Computed values

| compound | symmetry | case | functional | result | experiment |
|---|---|---|---|---|---|
| O'3-sodium nickelate | - | - | r2SCAN | lattice constant a 5.325 angstrom; lattice parameter b 2.828 angstrom; c lattice constant 5.537 angstrom; volumetric mass density 4.843 g/cm^3; mean distance to the closest neighbouring atom 2.001 angstrom; angle β between the conventional lattice vectors a and c 110.8 degrees | a = 5.321, b = 2.844, c = 5.582 Å (powder diffraction, on the paper's own axes), density = 4.72 g/cm³ (monoclinic low-temperature form) |
| YNbO4 | I-4m2 | - | PBEsol | lattice constant a 3.990 angstrom; c lattice constant 10.94 angstrom; volumetric mass density 4.687 g/cm^3; mean distance to the closest neighbouring atom 2.007 angstrom; average nearest-neighbor distance around Nb (CN = 6) 1.995 angstrom | YNbO4 (β-fergusonite, C2/c): density = 5.57 g/cm³ (calculated from cell) |
| bct Sn | I4/mmm | - | PBEsol | lattice constant a 3.882 angstrom; c lattice constant 3.484 angstrom | a = 3.182, c = 5.831 Å (diffraction) |
| CuCr₂Se₄ | #141 | copper-site aluminum, 1 in 4 | PBE | lattice constant a 7.406 angstrom; c lattice constant 10.46 angstrom; average of the 4 shortest interatomic distances from the doping site 2.426 angstrom; volume change per atom 1.847 % | - |
| ZnGeN₂ (zinc germanium dinitride) | #160 | - | PBE | lattice constant a 3.224 angstrom; c lattice constant 15.97 angstrom; volumetric mass density 5.753 g/cm^3; mean distance to the closest neighbouring atom 1.892 angstrom; shortest interatomic distance 1.794 angstrom | - |
| Pb₆S₅Se | #10 | - | PBE | lattice constant a 7.396 angstrom; lattice parameter b 4.270 angstrom; c lattice constant 10.46 angstrom; volumetric mass density 7.451 g/cm^3; mean distance to the closest neighbouring atom 3.006 angstrom; angle β between the conventional lattice vectors a and c 90.00 degrees | - |
| ordered GeS₀.₂₅Te₀.₇₅ | #8 | - | r2SCAN | lattice constant a 11.97 angstrom; lattice parameter b 8.113 angstrom; c lattice constant 4.412 angstrom | - |
| RbCdBr3 | Pm-3m | - | PBEsol | lattice constant a 5.461 angstrom; volumetric mass density 4.463 g/cm^3; mean distance to the closest neighbouring atom 2.957 angstrom; average nearest-neighbor distance around Rb (CN = 12) 3.861 angstrom | RbCdBr3 (NH4CdCl3 type, Pnma): density = 4.68 g/cm³ |
| zinc-blende InP | F-43m | - | PBE | lattice constant a 5.958 angstrom; volumetric mass density 4.579 g/cm^3; mean distance to the closest neighbouring atom 2.580 angstrom; average nearest-neighbor distance around P (CN = 4) 2.580 angstrom | a = 5.86 Å (single crystal, 300 K), density = 4.79 g/cm³ (300 K) |
| Ta₂NbVO₁₀ | #6 | - | PBEsol | lattice constant a 3.899 angstrom; lattice parameter b 3.786 angstrom; c lattice constant 12.67 angstrom; angle β between the conventional lattice vectors a and c 90.06 degrees | - |
| FePd₃Cu₃Al | #115 | copper-site gallium (next to 4 Al, 4 Cu and 4 Pd), 16.7% Ga | PBEsol | lattice constant a 3.734 angstrom; c lattice constant 7.556 angstrom; average of the 12 shortest interatomic distances from the doping site 2.630 angstrom; volume change per atom 1.621 % | - |
| HfSi3O8 | C2 | F substituting for O (site 1 of 4), 1 in 16 | PBEsol | lattice constant a 7.786 angstrom; lattice parameter b 7.087 angstrom; c lattice constant 7.903 angstrom; mean dopant–nearest-neighbour distance 1.651 angstrom; volume change per atom 1.539 % | - |
| NbMoS2Se2 | P-6m2 | Sb substituting for Se, 1 in 8 | PBE+D3(BJ) | lattice constant a 3.231 angstrom; c lattice constant 12.75 angstrom; average of the 3 shortest interatomic distances from the doping site 2.943 angstrom; volume change per atom 0.284 % | - |
| AlBP₂ | #160 | - | PBEsol | lattice constant a 3.506 angstrom; c lattice constant 17.88 angstrom | - |
| zinc-blende gallium(III) antimonide | - | - | PBEsol | lattice constant a 6.113 angstrom | a = 6.095 Å (diamond-like) |
| 4H-ZnS | P63mc | In substituting for Zn (site 1 of 2), 1 in 16 | r2SCAN | lattice constant a 3.834 angstrom; c lattice constant 12.66 angstrom; average of the 4 shortest interatomic distances from the doping site 2.593 angstrom; volume change per atom 2.876 % | - |
| Sc2Ge2Se5 | P-3m1 | - | rev-vdW-DF2 | lattice constant a 3.915 angstrom; c lattice constant 15.92 angstrom; volumetric mass density 4.951 g/cm^3; mean distance to the closest neighbouring atom 2.720 angstrom; average nearest-neighbor distance around Se (CN = 3) 2.732 angstrom | - |
| SnZn₃O₄ | #156 | - | PBEsol | lattice constant a 3.280 angstrom; c lattice constant 11.37 angstrom; volumetric mass density 5.938 g/cm^3; mean distance to the closest neighbouring atom 2.008 angstrom; average nearest-neighbor distance around Sn (CN = 4) 2.317 angstrom | - |
| MgSiN2 | P3m1 | - | PBEsol | lattice constant a 3.086 angstrom; c lattice constant 5.272 angstrom; volumetric mass density 3.071 g/cm^3; mean distance to the closest neighbouring atom 1.785 angstrom; shortest interatomic distance 1.641 angstrom | MgSiN2 (Pna21): density = 3140 kg/m³ (ceramic, 300 K) |
| ordered Cd₀.₅Zn₀.₅Te | #8 | - | r2SCAN | lattice constant a 14.82 angstrom; lattice parameter b 4.462 angstrom; c lattice constant 7.791 angstrom; volumetric mass density 5.663 g/cm^3; mean distance to the closest neighbouring atom 2.696 angstrom; angle β between the conventional lattice vectors a and c 99.76 degrees | - |
| Hf₃VN₄ | #65 | - | PBEsol | lattice constant a 6.215 angstrom; lattice parameter b 8.839 angstrom; c lattice constant 3.148 angstrom; volumetric mass density 12.34 g/cm^3; mean distance to the closest neighbouring atom 2.200 angstrom; average nearest-neighbor distance around Hf (CN = 6) 2.218 angstrom | - |
| anti-La2O3-type Mg₃Sb₂ | - | - | r2SCAN | lattice constant a 4.568 angstrom; c lattice constant 7.243 angstrom | a = 4.58, c = 7.24 Å (La2O3 type) |
| Ca₃Cu₈ | #229 | copper-site cadmium (6-fold site), 6.25% Cd | r2SCAN | lattice constant a 9.146 angstrom; average of the 6 shortest interatomic distances from the doping site 2.612 angstrom; volume change per atom 3.690 % | - |
| ordered Ta₀.₂₅Nb₀.₇₅N | #187 | tantalum-site molybdenum, 1 in 4 | PBE | lattice constant a 2.953 angstrom; c lattice constant 11.52 angstrom; average of the 6 shortest interatomic distances from the doping site 2.217 angstrom; volume change per atom -0.494 % | - |
| MoOS | #65 | - | PBE | lattice constant a 6.902 angstrom; lattice parameter b 8.469 angstrom; c lattice constant 2.969 angstrom; volumetric mass density 5.513 g/cm^3; mean distance to the closest neighbouring atom 2.136 angstrom; shortest interatomic distance 2.008 angstrom | - |
| Pt₄Ni₄Ge₃Si₅ | #6 | nickel-site copper (next to 4 Pt and 6 Si), 1 in 8 | PBEsol | lattice constant a 5.393 angstrom; lattice parameter b 3.515 angstrom; c lattice constant 11.79 angstrom; average of the 10 shortest interatomic distances from the doping site 2.593 angstrom; volume change per atom 0.670 % | - |
| Si2CO6 | C2 | B substituting for C, 25% B | PBEsol | lattice constant a 7.646 angstrom; lattice parameter b 4.859 angstrom; c lattice constant 5.095 angstrom; average of the 4 shortest interatomic distances from the doping site 1.452 angstrom; volume change per atom 1.873 % | - |
| InGaAl₂O₆ | #8 | - | PBE | lattice constant a 12.49 angstrom; lattice parameter b 3.084 angstrom; c lattice constant 5.959 angstrom; volumetric mass density 4.975 g/cm^3; mean distance to the closest neighbouring atom 1.873 angstrom; angle β between the conventional lattice vectors a and c 103.5 degrees | - |
| RuCoSi₂ | #123 | - | PBE | lattice constant a 2.903 angstrom; c lattice constant 5.572 angstrom; volumetric mass density 7.643 g/cm^3; mean distance to the closest neighbouring atom 2.457 angstrom; shortest interatomic distance 2.431 angstrom | - |
| NbMoS4 | Cm | - | PBE+D3(BJ) | lattice constant a 11.89 angstrom; lattice parameter b 3.226 angstrom; c lattice constant 11.19 angstrom; volumetric mass density 4.966 g/cm^3; mean distance to the closest neighbouring atom 2.421 angstrom; angle β between the conventional lattice vectors a and c 99.06 degrees | - |
| TlGaSSe | #156 | - | PBE+D3(BJ) | lattice constant a 3.862 angstrom; c lattice constant 15.86 angstrom | - |
| Ga₃AsSb₂ | #119 | - | PBEsol | lattice constant a 4.223 angstrom; c lattice constant 17.82 angstrom; volumetric mass density 5.512 g/cm^3; mean distance to the closest neighbouring atom 2.563 angstrom; shortest interatomic distance 2.507 angstrom | - |